Q: What does MACE-MPA-0 (machine-learned potential) give for Mn₇N₂V in P4/mmm?
A: The polycrystalline shear modulus in the Voigt-Reuss-Hill approximation is 85.65 GPa, the Hill Young's modulus EH is 216.0 GPa, the elastic stiffness constant C11 is 252.8 GPa, the elastic stiffness constant C12 is 104.6 GPa, the elastic stiffness constant C13 is 85.56 GPa and the elastic stiffness constant C33 is 297.9 GPa.

Q: What does PBEsol give for a neutral Hf interstitial in monoclinic HfO2 in P21/c (24-atom cell, Hf-rich) (remark: doubtful: it includes the strain energy of another functional's geometry)?
A: The defect formation enthalpy ΔHf is 5.0 eV.

Q: What does HSE06@PBE give for AlO₄P(001) in P2₁ (4.5 Å thick film)?
A: The theoretical direct gap Eg,dir is 7.358 eV.

Task: estimate the LDA result for a sheet of LiCuHf2Se5 in Cmcm (2 layers).
Answer: electron affinity 4.6 eV

Task: estimate the PBEsol result for a neutral Se vacancy (site 1 of 4) in a sheet of BiSb3Se4Te2 (20-atom cell).
Answer: ionization potential 4.9 eV

Q: What does PET-MAD-S 1.6 (machine-learned potential) give for CTi₂(112̄0) in R3̄m (6.2 Å thick film)?
A: The surface energy σ is 3.2 J/m^2.

Task: estimate the PET-OMat-S (machine-learned potential) result for GaSb in I-4m2.
Answer: volume per atom 24 Å3/atom

Q: What does PBE give for B1 HfN?
A: The volume per atom is 12 Å3/atom.
In the lab, HfN (Fm-3m) shows a volume of 11.53 Å³/atom (diffraction).

Q: What does HSE06@PBE give for Ge₂NOP in Cc?
A: The theoretical direct gap Eg,dir is 3.320 eV.

Task: estimate the PBE0@PBE result for the (11-20) surface of LaYO3 in P3m1 (7.6 Å film).
Answer: electron affinity 0.8 eV

Task: estimate the r2SCAN result for CSZr₂ MAX phase(112̄0) in P6₃/mmc (5.1 Å thick film).
Answer: electronic density of states near the Fermi level (within about 0.2 eV) 0.392 states/eV per atom

Q: What does PBEsol give for an atomically thin sheet of Hf₂S₆Zr?
A: The unit cell dimension a is 3.610 Å, the b is 9.531 Å, the average distance from each atom to its closest neighbor is 2.528 Å, the separation of the outermost nuclei along the surface normal is 2.898 Å and the average distance from Zr to its 6 nearest neighbors is 2.548 Å.

Q: What does PBE+D3(BJ) give for a neutral sulfur vacancy defect (site 2 of 3) in ordered AlSe₀.₂₅S₀.₇₅ in P3m1 (32-atom supercell)?
A: The avg. 1NN radial relaxation around the defect (+ outward, − inward) is -0.210 Å and the largest displacement magnitude among host-lattice atoms is 0.214 Å.

Q: What does LDA give for CoFe₄ in I4/m?
A: The net magnetization is 2.4 μB/atom.

Q: What does LAK give for an atomically thin sheet of SSb₂SeTe in R3m (1 layer thick) (remark: doubtful)?
A: The ionization potential is 5.6 eV.

Task: estimate the PBE result for CuP₂(001) in P2₁/c (7.0 Å thick film).
Answer: average distance from each atom to its closest neighbor 2.217 Å, height difference between the highest and lowest nuclei in the film 5.949 Å and minimum distance between any two atoms 2.157 Å

Q: What does r2SCAN give for a substitutional silver impurity at the cadmium site in ordered Cd₀.₅Zn₀.₅S in P4̄m2 (1/8 substitution)?
A: The theoretical largest energy gap near the Fermi level is 1.747 eV and the theoretical energy gap between occupied and unoccupied states is 0.000 eV.

Q: What does MACE-MPA-0 (machine-learned potential) give for MoN₂Ti in P3̄m1 (remark: without LO-TO splitting)?
A: The highest-frequency Γ mode without LO–TO splitting is 547 cm^-1.

Q: What does PBE give for ordered Zn₀.₅Cd₀.₅O(110) in P4/mmm (6.9 Å thick film)?
A: The work function φ is 4.9 eV.

Q: What does LDA give for Al₅Ni(001) in P2/m (19.4 Å thick film) (remark: doubtful: the cells may differ in a second way, such as a distortion that only some of them made, so their differences needn't come from the stated change)?
A: The work function φ is 4.3 eV.

Q: What does r2SCAN+rVV10 give for an atomically thin sheet of Bi₂S₃Sb₂Te₃ in Cm (1 layer thick) (remark: doubtful)?
A: The ionization potential is 5.6 eV.

Task: estimate the PBE result for hcp Pd(101̄0) in P6₃/mmc (4.8 Å thick film).
Answer: electronic density of states near the Fermi level (within about 0.2 eV) 1.878 states/eV per atom

Task: estimate the PET-MAD-S 1.6 (machine-learned potential) result for C₆Hf₅Nb(010) in C2/m (4.9 Å thick film).
Answer: surface energy σ 3.9 J/m^2

Q: What does PBEsol give for the (001) surface of rock-salt LaS in Fm-3m (17.4 Å film)?
A: The average distance from each atom to its closest neighbor is 2.846 Å, the height difference between the highest and lowest nuclei in the film is 14.72 Å and the minimum distance between any two atoms is 2.755 Å.